We ran GGA-PBE on vacancy-ordered double perovskite Br<sub>6</sub>Rb<sub>2</sub>Sn (Fm-3m) (same cell size and shape as Rb<sub>2</sub>SnCl<sub>6</sub>) (remark: without LO-TO splitting) and found that its highest phonon wavenumber at q = 0 (without LO–TO splitting) is 215 cm⁻¹.
When MgCdTe2 (P-4m2) (+2.4% uniaxial strain along [001], other dimensions held) is calculated with PBE+D3(BJ) (remark: without LO-TO splitting), the highest phonon wavenumber at q = 0 (without LO–TO splitting) is 273 cm⁻¹.
When tetragonal PtS (biaxially strained by -3% in the (100) plane) is calculated with MACE-MPA-0 (machine-learned potential) (remark: without LO-TO splitting), the highest phonon wavenumber at q = 0 (without LO–TO splitting) is 439 cm⁻¹.
We ran AM05 on HfMgO<sub>6</sub>PbTi (F-43m) (remark: without LO-TO splitting) and found that its highest phonon wavenumber at q = 0 (without LO–TO splitting) is 872 cm⁻¹.
We ran PET-OMat-S (machine-learned potential) on TaNb6N7 (R-3) (remark: without LO-TO splitting) and found that its highest phonon wavenumber at q = 0 (without LO–TO splitting) is 594 cm⁻¹.
When GeSi (Ama2) is calculated with PET-MAD-S 1.6 (machine-learned potential) (remark: without LO-TO splitting), the highest phonon wavenumber at q = 0 (without LO–TO splitting) is 474 cm⁻¹. As measured, Si0.5Ge0.5 (diamond-type random alloy, Fd-3m) has a highest zone-centre phonon of 490 cm⁻¹ (film, 300 K, Raman scattering).
When C15 Al<sub>2</sub>Sc is calculated with WC (remark: without LO-TO splitting), the highest phonon wavenumber at q = 0 (without LO–TO splitting) is 483 cm⁻¹.
We ran PET-OMat-S (machine-learned potential) on Al<sub>2</sub>BiLaO<sub>6</sub> (R32) (remark: without LO-TO splitting) and found that its highest phonon wavenumber at q = 0 (without LO–TO splitting) is 711 cm⁻¹.
We ran r2SCAN meta-GGA on D019 Ti3Ga (P63/mmc) (+1.5% uniaxial strain along [11-20], other dimensions held) (remark: without LO-TO splitting) and found that its highest phonon wavenumber at q = 0 (without LO–TO splitting) is 288 cm⁻¹.
We ran PET-OMat-S (machine-learned potential) on MoN<sub>2</sub>Nb (P-3m1) (remark: without LO-TO splitting) and found that its highest phonon wavenumber at q = 0 (without LO–TO splitting) is 506 cm⁻¹.
When rock-salt AgCl (Fm-3m) (+1.5% [110] uniaxial strain) is calculated with GGA-PBEsol (remark: without LO-TO splitting), the highest phonon wavenumber at q = 0 (without LO–TO splitting) is 121 cm⁻¹. In experiments on unstrained AgCl (Fm-3m), the highest zone-centre phonon is 119 cm⁻¹ (25 K, far-infrared reflection).
We ran PET-OMAD-S (machine-learned potential) on NbTaW<sub>2</sub> (F-43m) (under an applied pressure of 3 GPa) (remark: without LO-TO splitting) and found that its highest phonon wavenumber at q = 0 (without LO–TO splitting) is 233 cm⁻¹.
We ran PET-OMat-S (machine-learned potential) on AgAuCo<sub>2</sub>In<sub>2</sub> (P-6m2) (remark: not the ground state; without LO-TO splitting) and found that its highest phonon wavenumber at q = 0 (without LO–TO splitting) is 187 cm⁻¹.
We ran GGA-PBEsol on a two-dimensional crystal of GaTe (+1% in-plane uniaxial strain perpendicular to the shortest lattice vector) (remark: without LO-TO splitting) and found that its highest phonon wavenumber at q = 0 (without LO–TO splitting) is 287 cm⁻¹.
We ran Stillinger-Weber (force field) on S<sub>2</sub>SeTe<sub>3</sub>Zn<sub>6</sub> (P31m) (remark: without LO-TO splitting) and found that its highest phonon wavenumber at q = 0 (without LO–TO splitting) is 412 cm⁻¹.
We ran GFN1-xTB (tight binding) on AlAs<sub>3</sub>In<sub>3</sub>P (P3m1) (remark: without LO-TO splitting) and found that its highest phonon wavenumber at q = 0 (without LO–TO splitting) is 401 cm⁻¹.
When O<sub>4</sub>SiW (Cmmm) is calculated with SevenNet-0 (machine-learned potential) (remark: without LO-TO splitting), the highest phonon wavenumber at q = 0 (without LO–TO splitting) is 846 cm⁻¹.
When B2NAs (P-4m2) (+1% biaxial strain in the (110) plane, other dimensions held) is calculated with GFN1-xTB (tight binding) (remark: without LO-TO splitting), the highest phonon wavenumber at q = 0 (without LO–TO splitting) is 835 cm⁻¹.
When LaY (P-6m2) is calculated with MACE-MPA-0 (machine-learned potential) (remark: without LO-TO splitting), the highest phonon wavenumber at q = 0 (without LO–TO splitting) is 69 cm⁻¹.
When C11b Ge<sub>2</sub>Mo ((001) in-plane biaxial strain of +1%, no out-of-plane cell relaxation) is calculated with PET-MAD-S 1.6 (machine-learned potential) (remark: without LO-TO splitting), the highest phonon wavenumber at q = 0 (without LO–TO splitting) is 251 cm⁻¹.
We ran PET-OMat-S (machine-learned potential) on NaNiO<sub>4</sub>V (Cmcm) (remark: without LO-TO splitting) and found that its highest phonon wavenumber at q = 0 (without LO–TO splitting) is 894 cm⁻¹.
We ran MACE-MPA-0 (machine-learned potential) on FeSi-type OsSi (biaxially strained by -1% in the (111) plane) (remark: without LO-TO splitting) and found that its highest phonon wavenumber at q = 0 (without LO–TO splitting) is 435 cm⁻¹.
We ran PET-MAD-S 1.6 (machine-learned potential) on B2 AlCo (remark: without LO-TO splitting) and found that its highest phonon wavenumber at q = 0 (without LO–TO splitting) is 354 cm⁻¹.
We ran GGA-PBE on SeZn (P6<sub>3</sub>mc) (remark: without LO-TO splitting) and found that its highest phonon wavenumber at q = 0 (without LO–TO splitting) is 234 cm⁻¹. Experiment gives SeZn (zincblende, F-43m) a highest zone-centre phonon of 207 cm⁻¹ (Raman scattering).